Computed values

1. NiP2Se7 in P-1: r2SCAN+rVV10 largest atomic magnetic moment 1.32 Bohr magnetons, magnetisation μ_0M 0.00 T, min(E_non-FM) − E_FM -7 meV per magnetic atom
2. ScHf2N in P63/mmc: r²SCAN magnetic moment 0.00 μ_B/atom
3. Zr5Hf9Ge2O32 in P1: HSE06 magnetic moment 0.00 μ_B/atom
4. CsPO3 in P-421c: r2SCAN0 theoretical electronic band gap 7.58 eV
5. FeAgKF6 in I-4, couplings: orders-hse06, transition: Néel, kelvin: 300: HSE06 fit to orders, Monte Carlo (remark: classical, and 567 K with the quantum factor) Néel temperature from HSE06 energy mapping 278 K
6. Ti2GaSbO8 (10-1) in P2/m: r²SCAN γ_surf 1.04 J/m²
7. Mn2Au3Si in P4/nmm: r²SCAN (remark: the magnetic order is undecided) magnetic moment 0.00 μ_B/atom
8. GdAl22O34 in P-1: r²SCAN ΔE_f -3.25 eV/atom
9. InRuLa3 in Pnma: r²SCAN gravimetric H2 uptake in the first step 0.32 %
10. MnCo2Ir in P4/mmm: r²SCAN ΔE_f -0.16 eV/atom
11. ErEuCe3N5 in P21/m: r²SCAN (remark: 4f moments left out; the magnetic order is undecided) largest atomic magnetic moment 6.52 Bohr magnetons, magnetisation μ_0M 0.00 T, magnitude of the spin polarisation of the Fermi-level density of states 0.00 %, min(E_non-FM) − E_FM -2 meV per magnetic atom
12. Zr2SiO6 in P-1: r²SCAN ΔE_f -3.46 eV/atom
13. K8MnGa4Al3O20H4 in P1: r²SCAN elastic shear modulus 20 GPa, modulus of elasticity 51 GPa
14. Mn6VNb (113) in P4/mmm: r²SCAN workfunction 4.05 eV
15. ZnBaSbTe4 in P21/c: r²SCAN ρ 5.20 g/cm3, energy relative to competing phases 57 meV/atom, cohesive energy (E_coh) 2.93 eV/atom
16. NiInO3 in Cmcm: r2SCAN+U largest atomic magnetic moment 1.12 Bohr magnetons, magnetisation μ_0M 0.00 T, magnitude of the spin polarisation of the Fermi-level density of states 0.00 %, min(E_non-FM) − E_FM -33 meV per magnetic atom
17. FeZn2LiS4 in Pmc21: r²SCAN ρ 3.39 g/cm3, energy relative to competing phases 63 meV/atom, cohesive energy (E_coh) 3.53 eV/atom
18. LiBSe2O8 in P-4: r²SCAN bulk elastic modulus 27 GPa
19. IrSbTe in P213: r²SCAN ΔE_f -0.48 eV/atom
20. hexagonal RhB: r²SCAN ρ 9.35 g/cm3, energy relative to competing phases -64 meV/atom, cohesive energy (E_coh) 6.25 eV/atom, density of states at the Fermi level 0.13 per eV per atom
21. In3AgCu2 in Cm: r²SCAN ΔE_f -0.05 eV/atom
22. Cu3GeO4 in C2/m: r²SCAN ρ 6.06 g/cm3, cohesive energy (E_coh) 4.42 eV/atom
23. ScSiSe in P-3m1: r2SCAN+rVV10 elastic shear modulus 17 GPa, modulus of elasticity 46 GPa
24. PdFe2S4 in P-1: r2SCAN+rVV10 largest atomic magnetic moment 3.07 Bohr magnetons, magnetisation μ_0M 0.00 T
25. Mn2HfTe4 in P2/m: r2SCAN+rVV10 ΔE_f -0.70 eV/atom
26. ordered In0.5Ga1.5O3 in P21/c: r²SCAN V/N 11.4 Å³/atom
27. SrGeO2 in Cc: r²SCAN ΔE_f -2.16 eV/atom
28. K3OsNb2O12B2 in Ima2: r²SCAN magnetic moment 0.00 μ_B/atom
29. Pd2O5S in I-42d: r2SCAN+rVV10 V/N 12.0 Å³/atom
30. Pd6Fe2B in Fm-3m: r²SCAN elastic shear modulus 57 GPa, modulus of elasticity 155 GPa
31. Zr3O in P-31m: r²SCAN V/N 18.1 Å³/atom [experiment: Zr3O (R-3c): volume = 17.83 Å³/atom (diffraction)]
32. V5NbC3 (001) in C2/m: r²SCAN γ_surf 2.75 J/m²